When Sr2Ca3Bi2O2 (P-4m2, tetragonal) is calculated with r2SCAN0, the energy relative to the composition-weighted average of Sr5Bi2O2 and Ca5Bi2O2 in their P4/mmm forms is 11.19 meV atom⁻¹.
We ran DFT (r2SCAN) on SrLaBiS (R3m, rhombohedral) and found that its average volume per atom is 32.6 Å³ per atom.
When V6Al2C (Immm, orthorhombic) is calculated with vdW-DF3-opt1, the formation enthalpy is -0.28 eV atom⁻¹.
We ran DFT (PBEsol) on TiHf2Ga (P4/mmm, tetragonal) (constrained to the TiNb2Ga lattice) and found that its (ρλ)_c is 12.26 10⁻¹⁶ Ω m².
When Cu2Al3 (P-3m1) (on the lattice of Ru2Al3) is calculated with DFT (PBEsol), the wavenumber of the lowest-lying optical phonon at the Brillouin zone centre (negative if imaginary) is 106.8 cm⁻¹.
When MgZn2F6 (P-31m, trigonal) (P = 8 GPa) is calculated with DFT (PBEsol) (remark: without LO-TO splitting), the highest phonon wavenumber at q = 0 (without LO–TO splitting) is 518 cm⁻¹.
We ran DFT (LDA) on γ′-trinickel aluminide and found that its wavenumber of the lowest-lying optical phonon at the Brillouin zone centre (negative if imaginary) is 219.2 cm⁻¹.
When Hf4NiAl (I422, tetragonal) is calculated with PET-OMat-S (machine-learned potential) (remark: without LO-TO splitting), the highest phonon wavenumber at q = 0 (without LO–TO splitting) is 324 cm⁻¹.
We ran DFT (PBEsol) on Mo2Ru3Cu2Rh (Amm2) and found that its Debye characteristic temperature from elastic data is 460.3 K.
We ran PBEsol+SOC on defect chalcopyrite manganese gallium selenide and found that its maximum local spin moment is 4.248 Bohr magnetons and its maximum magnitude of the site-projected orbital moment is 0.015 Bohr magnetons. In the lab, it shows an ordered moment of 4.8 μB (for Mn, neutron powder diffraction at 4.2 and 3 K).
When vacancy-ordered double perovskite K2RuBr6 is calculated with LAK, the calculated energy band gap is 0.00 eV.
When SnPtS2SeTe (P1, triclinic) is calculated with rVV10, the formation enthalpy is -0.35 eV atom⁻¹.